Task: estimate the DFT-PBE result for the (100) surface of Y2AlSnGe2 (C2/m) (15.6 Å film).
Answer: surface energy per unit area 1.05 J/m^2

Task: estimate the GFN1-xTB (tight binding) result for silicon.
Answer: highest Γ-point phonon frequency of the simulation cell 439.9 cm-1

Q: What does DFT-PBE give for a neutral Ga<sub>P</sub> center in rhombohedral ordered GaP<sub>0.5</sub>Sb<sub>0.5</sub> (R3m) (28 atoms/cell)?
A: The mean outward displacement of first-shell atoms from the defect site is 0.016 Å and the largest displacement of a host atom is 0.085 Å.

Task: estimate the LAK result for a neutral Sn<sub>C</sub> center (site 2 of 3) in trigonal SnSi<sub>4</sub>C<sub>3</sub>Ge<sub>2</sub> (P3m1) (30 atoms/cell).
Answer: DOS near E<sub>F</sub> (about ±0.4 eV) 0.111 states/eV per atom

Q: What does rSCAN give for a neutral v<sub>As</sub> center (site 2 of 3) in tetragonal magnesium arsenide (P4<sub>2</sub>/nmc) (40 atoms/cell) (remark: doubtful: the moment doesn't fit the electron count, so bands are partly filled on this k-mesh)?
A: The total magnetic moment per cell is 0.556 μ_B and the maximum atom-resolved spin moment is 0.021 μ_B.

Q: What does HSEsol give for rhombohedral ordered AlP<sub>0.5</sub>As<sub>0.5</sub> (R3m)?
A: The calculated energy band gap is 2.04 eV.

Q: What does DFT-PBE give for a (001)-oriented cubic NbSeBr surface (F-43m) (slab thickness = 10.3 Å) (remark: doubtful: it includes the strain energy of another functional's geometry)?
A: The surface energy per unit area is 0.10 J/m^2.

Task: estimate the MACE-MPA-0 (machine-learned potential) result for an O<sub>N</sub> center (next to 4 Ge) in rhombohedral ordered Ge<sub>2.5</sub>Si<sub>0.5</sub>N<sub>4</sub> (R-3m) (1 out of 16).
Answer: ΔE<sub>sub</sub> -1.69 eV

Q: What does DFT (LDA) give for a (11-20)-oriented rhombohedral PbMgO<sub>3</sub> surface (R3c) (slab thickness = 5.4 Å)?
A: The E<sub>vac</sub> − E<sub>VBM</sub> is 7.03 eV.

Task: estimate the DFT-PBEsol result for a (001)-oriented orthorhombic SnAuNi<sub>2</sub> surface (Cmcm) (slab thickness = 8.6 Å).
Answer: surface energy per unit area 1.27 J/m^2

Q: What does SevenNet-l3i5 (machine-learned potential) give for ScAlO3 (R3c) (remark: without LO-TO splitting)?
A: The top zone-centre optical mode is 683 cm-1.

Q: What does DFT (r2SCAN) give for a neutral v<sub>Ir</sub> center (site 1 of 2) in monoclinic Ir<sub>3</sub>RhO<sub>8</sub> (P2/m) (24 atoms/cell)?
A: The DOS near E<sub>F</sub> (about ±0.4 eV) is 0.547 states/eV per atom.

Q: What does MACE-MPA-0 (machine-learned potential) give for the (010) surface of In2AlSb2As (Imm2) (13.3 Å film)?
A: The surface energy per unit area is 0.39 J/m^2.

Q: What does BLYP give for a (100)-oriented orthorhombic titanium orthosilicate surface (Cmmm) (slab thickness = 9.4 Å)?
A: The conduction band minimum below the vacuum level is 6.57 eV.

Task: estimate the DFT-PBEsol result for neutral antisite scandium on the sodium sublattice in NaScNCl (No. 160) (52-atom simulation cell).
Answer: calculated largest energy gap near the Fermi level 2.932 eV and calculated energy separation between the highest filled and lowest empty states 0.269 eV

Q: What does CHGNet 0.3.0 (machine-learned potential) give for Ga4SbAs3 (P-43m)?
A: The ΔH<sub>mix</sub> relative to GaAs (F-43m) and GaSb (F-43m) is 4.016 meV/atom.

Q: What does r2SCAN+D3(BJ) give for an isolated sheet of rhombohedral BeSiCTe (R3m) (4 monolayers)?
A: The DOS near E<sub>F</sub> (about ±0.2 eV) is 0.165 states/eV per atom.

Q: What does DFT-PBEsol give for Y substituting for Th in ThBiSe (P4/nmm) (1 in 8) (remark: doubtful)?
A: The DOS near E<sub>F</sub> (about ±0.4 eV) is 0.537 states/eV per atom.

Task: estimate the DFT-PBE result for the (10-10) surface of NbSiC2 (P63mc) (8.2 Å film).
Answer: work function Φ 3.52 eV

Q: What does DFT-PBE give for Fe substituting for Ti in rhombohedral BaTiO3 (R3m) (1 in 7)?
A: The total magnetic moment per cell is 4 μ_B and the maximum atom-resolved spin moment is 2.909 μ_B.

Task: estimate the MACE-MPA-0 (machine-learned potential) result for a sheet of Sc4SeTeS4.
Answer: ΔH<sub>f</sub> -1.56 eV/atom

Q: What does hybrid DFT (HSE06) give for a (100)-oriented orthorhombic ordered Zr<sub>0.5</sub>Ti<sub>0.5</sub>O<sub>2</sub> surface (Pmn2<sub>1</sub>) (slab thickness = 7.8 Å)?
A: The calculated energy band gap is 5.51 eV.
Experiment gives bulk Zr0.5Ti0.5O2 (alloy, Pbcn) a band gap of 3.65 eV (diffuse reflectance at room temperature).

Q: What does PET-MAD-S 1.6 (machine-learned potential) give for α′-InAg<sub>3</sub> (Pm-3m)?
A: The average volume per atom is 18.4 A^3/atom.
In the lab, it shows a volume of 17.79 Å³/atom (diffraction).

Task: estimate the hybrid DFT (HSE06) result for tetragonal strontium nickel tungstate (remark: not the ground state).
Answer: net magnetization 0.20 μ_B/atom